DFT results

[r2SCAN meta-GGA] K3Au3As2 in No. 166: E_form = -0.6 eV/atom
[r2SCAN meta-GGA] VNiGe in No. 62: E_form = -0.4 eV/atom
[r2SCAN meta-GGA] Sr3Mg3W2O12 in No. 230: E_form = -2.9 eV/atom
[DFT (PBE)] CuS6 in No. 5: E_form = 0.0 eV/atom
[r2SCAN meta-GGA] BePO2F3 in No. 24: E_form = -2.9 eV/atom
[DFT (PBEsol)] TlNO2 in No. 36: E_form = -0.5 eV/atom [measured: TlNO2 (cubic, Pm-3m): formation enthalpy = -142 kJ/mol (298 K)]
[r2SCAN+U] Li2MgSiO4 in I-42m: E_form = -2.9 eV/atom
[r2SCAN meta-GGA] CsBF4 in No. 141: E_form = -3.3 eV/atom [measured: CsBF4 (Pnma): formation enthalpy = -1888 kJ/mol (298.15 K, National Bureau of Standards critical evaluation of thermochemical measurements)]
[r2SCAN meta-GGA] LiSnAs in P63mc: E_form = -0.4 eV/atom
[DFT-LDA] LaMn12B6 in No. 166: E_form = -0.2 eV/atom
[r2SCAN+U] FeF3 in No. 140: E_form = -2.6 eV/atom [measured: FeF3 (trigonal, R-3c): formation enthalpy = -1042 kJ/mol]
[r2SCAN+U] La3YFe4O12 in No. 6: E_form = -2.8 eV/atom
[r2SCAN meta-GGA] Li2MnTeO6 in No. 163: E_form = -1.8 eV/atom
[r2SCAN meta-GGA] GaRuO4 in No. 13: E_form = -1.4 eV/atom
[r2SCAN meta-GGA] SrZnSi2N4 in No. 4: E_form = -1.1 eV/atom
[r2SCAN meta-GGA] K2CoMn2S4 in No. 21: E_form = -1.1 eV/atom